Computed values

With PW91, we obtain for Ta2NbC3 (I4/mmm) (+3% shear strain between [100] and [001]) a mean density of states in a window of roughly ±0.2 eV centred on EF of 0.288 states/eV per atom.
Calculations on HfTa (Cmmm) with DFT (PBE) yield a unit-cell edge length a of 3.416 Å, a b of 4.809 Å, a length of lattice vector c of 4.862 Å, a calculated density of 14.95 g/cm³ and a mean NN distance of 2.949 Å.
With rigid-ion Morse (force field), we obtain for magnesium metatitanate (C2/c) (remark: without LO-TO splitting) a highest Γ-point phonon frequency of 843 1/cm. In experiments on MgTiO3 (R-3), the highest zone-centre phonon is 714 cm⁻¹ (powder, 293 K, Raman spectroscopy).
With GFN1-xTB (tight binding), we obtain for SbB5N6 (Amm2) a mean density of states in a window of roughly ±0.4 eV centred on EF of 0.308 states/eV per atom.
Calculations on Li2SnN2 (P-3m1) (+3.38% shear strain between [0001] and [1-100]) with GW (G₀W₀@PBEsol) yield a calculated minimum direct band gap of 3.179 eV.
With SCAN, we obtain for CsCl-type cobalt monoaluminide a mean density of states in a window of roughly ±0.2 eV centred on EF of 0.343 states/eV per atom and a Fermi-surface average of vF of 2.882 10⁵ m/s.
With Vashishta (force field), we obtain for 15R-SiC (R3m) (-1.2% biaxial strain in the (0001) plane) an average volume per atom of 10.1 Å3/atom. When unstrained SiC (P3m1) is measured, the volume is 10.34 Å³/atom (diffraction).
With r2SCAN meta-GGA, we obtain for a nanosheet of TaWSe4 (+2.25% biaxial strain in its plane) a calculated VBM–CBM gap of 0.00 eV.
With revPBE, we obtain for ordered Rb0.5Li0.5TaO3 (Amm2) (-1% biaxial strain in the (001) plane) a calculated VBM–CBM gap of 2.60 eV.
With r2SCAN meta-GGA, we obtain for ordered Hf0.25Zr0.5Ti0.25O2 (C222) a frequency of the lowest Γ-point optical mode (negative values denote imaginary frequencies) of 96.10 1/cm.
With PET-OMat-S+D3(BJ) (machine-learned potential), we obtain for InGa2Sb3 (P3m1) a frequency of the lowest Γ-point optical mode (negative values denote imaginary frequencies) of 28.88 1/cm.
With HSEsol, we obtain for a nanosheet of ScTeCl an electron affinity of 4.67 eV.
With rVV10, we obtain for B2NSb (P-3m1) an average volume per atom of 13.3 Å3/atom.
Calculations on tungsten trisulphide (P4/ncc) with DFT (PBEsol) yield an average volume per atom of 24.0 Å3/atom.
Calculations on ordered Mg0.5Zn0.5S0.75Se0.25 (P3m1) with HSEsol yield a calculated VBM–CBM gap of 2.76 eV.
Calculations on Ga4SeS3 (P3m1) with GW (G₀W₀@PBE) yield a calculated VBM–CBM gap of 2.22 eV.
With PW91, we obtain for a sheet of In4Se3S (+2.4% biaxial strain in its plane) (remark: doubtful) an ionisation energy of 5.92 eV.
With DFT (PBEsol), we obtain for Fe6CoPt (P4/mmm) (+3% biaxial strain in the (001) plane, other dimensions held) a mean NN distance of 2.512 Å, a shortest Fe–neighbor distance in the first coordination shell of 2.492 Å and a maximum first-shell bond length around iron of 3.023 Å.
Calculations on AuAl (P21/m) with DFT (PBE) yield a mean density of states in a window of roughly ±0.2 eV centred on EF of 0.273 states/eV per atom.
Calculations on Y2PbTiO6 (R32) with DFT (PBEsol) yield a calculated density of 6.044 g/cm³, a mean NN distance of 2.031 Å, a unit-cell edge length a of 5.815 Å, a length of lattice vector c of 14.89 Å and a mean distance between the titanium site and the 3 closest atoms of 1.811 Å.
With PET-OMat-S (machine-learned potential), we obtain for Te2MoO9 (P-3m1) a frequency of the lowest Γ-point optical mode (negative values denote imaginary frequencies) of -139.2 1/cm.
Calculations on GaAl2AsSb2 (P3m1) with LAK yield a calculated minimum direct band gap of 0.709 eV.
With DFT-LDA, we obtain for Si2GeSn (P-4m2) a ΔEf of 0.11 eV per atom.
With DFT (PBEsol), we obtain for Mo2CuNiAl8 (P4/mmm) (-3.6% biaxial strain in the (100) plane) a length of lattice vector c of 5.320 Å, a calculated density of 4.431 g/cm³, a mean NN distance of 2.522 Å, a shortest Al–neighbor distance in the first coordination shell of 2.512 Å, a maximum first-shell bond length around aluminum of 3.213 Å and a (100) out-of-plane strain of 3.948 %.